rhombohedral Sr2SeSO2 (No. 160) / DFT-PBEsol / mean electron mass: 0.61 m_e
MgPbO$_{3}$ (R3c) / MACE-MPA-0 (machine-learned potential) / volume: 13 Å³/atom
IrO2 (P42/mnm), +1% biaxial strain in the (110) plane / MACE-MPA-0 (machine-learned potential) / energy relative to the unstrained cell: 3.848 meV/atom / mean in-plane stress, positive in tension: 5.440 GPa
RhPtCd$_{4}$ (I4/mmm) / DFT-PBEsol / volume: 21 Å³/atom
MoB (I41/amd), +3% uniaxial strain along [100], other dimensions held / DFT-PBEsol / density of states within about 0.2 eV of the Fermi level: 0.354 states/eV per atom / energy relative to the unstrained cell: 15.29 meV/atom / uniaxial stress, positive in tension: 15.56 GPa
ordered Zn$_{0.5}$Hg$_{0.5}$S$_{0.5}$Se$_{0.5}$ (Pmm2) / DFT-r2SCAN / lattice constant a: 4.039 Å / lattice constant b: 4.093 Å / lattice constant c: 5.868 Å / density: 6.455 g/cm³ / mean distance to the nearest neighbour: 2.440 Å / shortest distance from Zn to its first shell of neighbours: 2.367 Å
ordered GaTe$_{0.5}$Se$_{0.5}$ (P$\bar{6}$m2), under 3 GPa / GW (G0W0 from PBE) (remark: doubtful: the step to a band edge, which was taken from another method's bands, may not hold here) / calculated smallest direct gap: 0.835 eV; vs measured: GaTe0.5Se0.5 (alloy, monoclinic, C2/m): band gap 1.8 eV (nanostructure, photoluminescence)
Ba2OS (P3m1) / DFT-PBE / density: 3.826 g/cm³ / mean distance to the nearest neighbour: 2.711 Å / lattice constant a: 4.622 Å / lattice constant c: 7.570 Å / mean distance from the S site to its 4 nearest neighbours: 2.969 Å
cuprite Cu$_{2}$O, ε$_{biax}$ = +1.6% in the (001) plane / GW (G0W0 from PBE) / calculated smallest direct gap: 1.013 eV; vs measured: unstrained Cu2O (cuprite, Pn-3m): band gap 2.1 eV
Ag$_{2}$PdO$_{2}$ (Immm), ε$_{biax}$ = +2.4% in the (001) plane / MACE-MPA-0 (machine-learned potential) / volume: 15 Å³/atom; vs measured: unstrained Ag2PdO2 (Immm): volume 13.56 Å³/atom (diffraction)
ZnSe (P6$_{3}$mc), using the ZnS cell parameters / DFT-PBEsol / lowest optical phonon at the zone centre (negative if imaginary): 16.23 cm⁻¹ / mean electronic relative permittivity: 7.059; vs measured: unstrained ZnSe (cubic, F-43m): electronic permittivity 5.9
InGa3P3As (P3m1) / DFT-PBEsol / volume: 22 Å³/atom
CdAs$_{2}$O$_{6}$ (P$\bar{3}$1m) / DFT (LDA) (remark: doubtful: it includes the strain energy of another functional's geometry) / energy of formation: -1.5 eV/atom
TaMoS4 (Cm), +1.5% biaxial strain in the (100) plane / DFT (LDA) / volume: 18 Å³/atom
ordered ZrSi$_{0.75}$Ge$_{0.25}$ (P2/m) / DFT-PBEsol / density of states within about 0.2 eV of the Fermi level: 0.423 states/eV per atom
ordered Ge$_{0.25}$Si$_{0.75}$O$_{2}$ (C2), under 12 GPa / DFT-PBEsol / lattice constant a: 6.446 Å / lattice constant b: 6.397 Å / lattice constant c: 6.156 Å / density: 3.728 g/cm³ / mean distance to the nearest neighbour: 1.625 Å / shortest distance from Si to its first shell of neighbours: 1.611 Å